{"formula": "ordered PtGe₀.₅Si₀.₅", "sg": "Pmc2₁, orthorhombic", "case": "-1% isotropic strain within the (001) plane", "xc": "PBE", "mean atomic volume [Å³/atom]": 16.1}
{"formula": "rock-salt PbS", "case": "orthorhombic Pmmn starting cell", "xc": "LDA", "Debye temperature from elastic wave velocities [K]": 238.6, "measured": "Debye temperature = 227 K (200 K, calorimetric)"}
{"formula": "orthorhombic ZnSiN₂", "xc": "LDA", "conduction-band effective mass [m_0]": 0.36}
{"formula": "Ga3P2Sb", "sg": "P3m1", "xc": "r2SCAN", "mean atomic volume [Å³/atom]": 23.1}
{"formula": "GeBi₂STe₃", "sg": "Imm2, orthorhombic", "xc": "LDA", "remark": "doubtful: it includes the strain energy of another functional's geometry", "formation energy from the elements [eV per atom]": -0.03}
{"formula": "Li₆S₂HBr", "sg": "C2, monoclinic", "case": "using the Li₆S₂HI cell parameters", "xc": "PBEsol", "mean distance to the closest neighbouring atom [Å]": 2.185, "mean bond length between the Br site and its 10 nearest neighbours [Å]": 3.118}
{"formula": "CuScCl4", "sg": "P2/m", "xc": "PBE+D3(BJ)", "mean bond length between the Sc site and its 6 nearest neighbours [Å]": 2.500}
{"formula": "MnO (manganese oxide)", "sg": "I4̄m2, tetragonal", "case": "+0.75% isotropic strain within the (001) plane", "xc": "LDA", "magnetization M [μB per atom]": 0.00}
{"formula": "cubic BAs", "sg": "F-43m", "xc": "SCAN", "mean atomic volume [Å³/atom]": 13.6, "measured": "volume = 13.63 Å³/atom (diffraction)"}
{"formula": "TiIrO₄ (titanium iridium oxide)", "sg": "P2₁/c, monoclinic", "case": "uniaxially strained by -0.5% along [001]", "xc": "PBE", "near-Fermi-level density of states (DOS, window half-width ≈ 0.4 eV) [states/eV per atom]": 0.388, "strain energy per atom [meV per atom]": 0.142, "uniaxial stress (tension positive) [GPa]": -0.884}
{"formula": "NbTeF₂", "sg": "P4/mmm, tetragonal", "xc": "PBEsol", "lattice parameter a [Å]": 4.044, "lattice parameter c [Å]": 5.378, "crystal density [g/cm³]": 4.882, "mean distance to the closest neighbouring atom [Å]": 2.189, "min. Nb–1NN distance [Å]": 2.022, "distance from niobium to the furthest atom in its first coordination sphere [Å]": 2.022}
{"formula": "MgCdHF3", "sg": "Cmcm", "case": "at 9 GPa", "xc": "PBEsol", "mean atomic volume [Å³/atom]": 11.3}
{"formula": "PbGe₄Se₃Te₂", "sg": "R3m, rhombohedral", "case": "biaxially strained by +2.4% in the (0001) plane, cell otherwise fixed", "xc": "optB88-vdW", "conduction-band effective mass [m_0]": 0.24}
{"formula": "HfZrWC (hafnium zirconium tungsten carbide)", "sg": "P6̄m2, hexagonal", "xc": "PBEsol", "near-Fermi-level density of states (DOS, window half-width ≈ 0.2 eV) [states/eV per atom]": 0.896}
{"formula": "Au₄InSb (gold indium antimonide)", "sg": "C2, monoclinic", "xc": "PBEsol", "mean bond length between the Sb site and its 12 nearest neighbours [Å]": 3.245}
{"formula": "SnSi4C5", "sg": "R3m", "xc": "PET-OMAD-S (machine-learned potential)", "lowest Γ-point phonon frequency excluding acoustic modes (imaginary reported as negative) [cm⁻¹]": 98.06}
{"formula": "Ba2TiRuO6", "sg": "P4/mmm", "case": "+1% biaxial strain in the (100) plane", "xc": "PET-OMat-S (machine-learned potential)", "strain energy per atom [meV per atom]": 2.204, "mean in-plane stress (negative in compression) [GPa]": 2.679}
{"formula": "Ca₂TiMoO₆ (calcium titanium molybdenum oxide)", "sg": "P4/mmm, tetragonal", "xc": "PET-OMat-S (machine-learned potential)", "remark": "without LO-TO splitting", "top zone-centre optical mode [cm⁻¹]": 701}
{"formula": "10H-ZnS", "case": "+3% isotropic strain within the (101̄0) plane", "xc": "PBE", "lattice parameter c [Å]": 32.39, "crystal density [g/cm³]": 3.865, "mean distance to the closest neighbouring atom [Å]": 2.367, "min. S–1NN distance [Å]": 2.366, "distance from sulfur to the furthest atom in its first coordination sphere [Å]": 2.409, "ε_zz (z normal to the (101̄0) plane) [%]": -2.183, "measured": "unstrained ZnS (phase not stated): density = 4.05 g/cm³; unstrained ZnS (wurtzite 10H, P63mc): a = 3.824, c = 31.2 Å"}
{"formula": "CuAu-ordered In₀.₅Ga₀.₅Sb", "case": "+3.6% [110]/[001] shear strain", "xc": "PBE", "lowest Γ-point phonon frequency excluding acoustic modes (imaginary reported as negative) [cm⁻¹]": 44.13}
{"formula": "Ni8CN", "sg": "Fm-3m", "xc": "MACE-MPA-0 (machine-learned potential)", "remark": "without LO-TO splitting", "top zone-centre optical mode [cm⁻¹]": 600}
{"formula": "Sr₂SnZrO₆ (strontium tin zirconium oxide)", "sg": "I4/m, tetragonal", "xc": "rigid-ion Morse (force field)", "remark": "without LO-TO splitting", "top zone-centre optical mode [cm⁻¹]": 903}
{"formula": "Lu2Si2O7", "sg": "C2/m", "xc": "r2SCAN", "conduction-band effective mass [m_0]": 0.48}
{"formula": "FeCoB", "sg": "Ima2", "case": "+1.5% biaxial strain in the (001) plane", "xc": "PBEsol", "mean atomic volume [Å³/atom]": 8.7}